First-principles data

r2SCAN+rVV10 gives RaBa2SrCe3ThAs8 (space group C2/m) a B<sub>0</sub> of 59 GPa.
r2SCAN with the gap of HSE06, with independent particles gives Cu<sub>2</sub>VTe<sub>2</sub> (space group R-3m, no. 166) an extinction coefficient κ of the film at a wavelength of 193 nm of 1.89 and a film refractive index at 193 nm of 2.74.
r²SCAN predicts that PbNb<sub>2</sub>O<sub>6</sub> (space group Pbcn, no. 60) has an E<sub>f</sub> of -2.60 eV/atom.
r2SCAN+rVV10 gives V<sub>2</sub>O<sub>5</sub> (space group C2, no. 5) a ρ of 3.76 g/cm3, an E<sub>compound</sub> − E<sub>competing</sub> phases of 50 meV per atom and a cohesive energy per atom of 5.90 eV/atom. When V2O5 (Pmmn) is measured, the cohesive energy is 5.56 eV per atom. When V2O5 (orthorhombic, Pmmn) is measured, the density is 3.35 g/cm³ (theoretical density).
r2SCAN with the gap of HSE06, with independent particles predicts that Hf2RhIrBi2 (space group P-4m2) has an extinction coefficient κ of the film at a wavelength of 365 nm of 2.55 and a film refractive index at 365 nm of 4.32.
r²SCAN predicts that B2 ScCo has a volume per atom of 15.4 Å^3/atom. Measurements on it find a volume of 15.55 Å³/atom (diffraction).
r²SCAN predicts that BaCaSn<sub>2</sub>Te<sub>2</sub>O<sub>12</sub> (space group P312, no. 149) (temperature: 300) has a largest eigenvalue of κ<sub>lat</sub> (r2SCAN, phonon BTE, T = 300 K) of 6.92 W/m·K, an average lattice thermal conductivity κ<sub>L</sub> at 300 K without isotope scattering (Boltzmann transport equation, r2SCAN) of 5.47 W/m·K, a 4ph scattering rate Γ<sub>4ph</sub> normalised by the total rate for heat-carrying modes at 300 K (BTE with r2SCAN force constants) of 4.9 %, a phonon mean free path at 50% cumulative lattice thermal conductivity at 300 K (BTE, r2SCAN) of 27.7 nm, a phononic thermal conductivity κ<sub>ph</sub> parallel to the crystallographic a axis at 300 K from the BTE at the r2SCAN level of 6.92 W/m·K and a κ<sub>lat</sub>,b (300 K, BTE, r2SCAN) of 6.92 W/m·K.
r²SCAN predicts that Na2Al2GeSb (space group P4mm) has a transparency bandwidth above the lowest plasmon energy of 0.00 eV, a hyperbolic window width ΔE of 0.50 eV, a C* of 14, a lightness index L* of 67, an a* of -8 and a colour coordinate b* of -11.
G0W0@r2SCAN (with r2SCAN's spin-orbit coupling added) predicts that Ba<sub>2</sub>Ge (space group Pnma, no. 62) has a calculated direct bandgap E<sub>g</sub>,dir (G0W0 with SOC) of 0.33 eV and a calculated G0W0+SOC direct–fundamental gap difference of 0.00 eV.
r²SCAN predicts that Sc<sub>3</sub>Os<sub>3</sub>Ge<sub>2</sub>B (space group P-62m, no. 189) has a B<sub>0</sub> of 187 GPa.
r²SCAN predicts that Ni3Sb (space group I4/mmm) has a ρ of 9.85 g/cm3, a cohesive energy per atom of 4.21 eV/atom and a DOS at the Fermi level of 0.779 per eV per atom.
r²SCAN predicts that LaPr<sub>4</sub>Ga (space group P4/mmm, no. 123) has a ρ of 6.35 g/cm3, an E<sub>compound</sub> − E<sub>competing</sub> phases of 40 meV per atom and a DOS at the Fermi level of 0.91 per eV per atom.
r²SCAN gives the (0001) surface plane of SrNiAl<sub>4</sub>Si<sub>2</sub> (space group R-3m, no. 166) (treated as non-magnetic) a WF of 2.17 eV.
the Boltzmann equation for a metal (r2SCAN, scaled by Ziman's formula, with PBEsol's spin-orbit correction) gives Th2CN (space group R-3m) (spin-orbit: if heavy) a phonon-limited resistivity at 77 K from the Ziman formula (r2SCAN, including any spin-orbit correction) of 3.58 μΩ-cm.
r²SCAN gives ScZr<sub>4</sub>B<sub>6</sub>C<sub>2</sub> (space group R-3m, no. 166) an E<sub>f</sub> of -0.98 eV/atom.
r2SCAN+rVV10 predicts that SrCaPbSe<sub>3</sub> (space group I4mm, no. 107) has a shear modulus of elasticity of 30 GPa and an elastic modulus (E) of 75 GPa.
r²SCAN gives the (001) surface plane of Cs<sub>2</sub>(NO<sub>3</sub>)I (space group Pnma, no. 62) a surface energy of 0.13 J/m².
a thermal average over PBEsol's bands (fitted to HSE06's, with spin-orbit coupling) predicts that BeCdSn<sub>2</sub>P<sub>4</sub> (space group I-4, no. 82) has an electron conductivity effective mass (HSE06) of 0.267 m_0.
r2SCAN's bands fitted to HSE06's (with spin-orbit coupling) predicts that AgCuZn<sub>2</sub>Au<sub>2</sub>Si<sub>2</sub>Te<sub>8</sub> (space group P1, no. 1) has an electronic band gap used (HSE06 hybrid functional, spin-orbit effects included) of 0.98 eV.
isotropic Eliashberg theory in PBEsol predicts that TiVC<sub>2</sub> (space group R-3m, no. 166) has an isotropic Migdal–Eliashberg critical temperature of 2.5 K.
r²SCAN gives Sc<sub>2</sub>MoN<sub>4</sub> (space group Fd-3m, no. 227) a volume per atom of 12.1 Å^3/atom.
HSE predicts that AgNbSe3 (space group Pnma) has a calculated bandgap of 0.26 eV.
r²SCAN predicts that MnCo<sub>3</sub> (space group Cmmm, no. 65) has a net magnetization of 2.27 μB/atom. Experimentally, Co0.75Mn0.25 (alloy, Fm-3m) has a saturation moment per atom of 0.5 μB (magnetisation).
G0W0@r2SCAN (with r2SCAN's spin-orbit coupling added) predicts that Zr<sub>3</sub>SnO<sub>8</sub> (space group Pc, no. 7) has a calculated direct bandgap E<sub>g</sub>,dir (G0W0 with SOC) of 5.48 eV and a calculated G0W0+SOC direct–fundamental gap difference of 0.02 eV.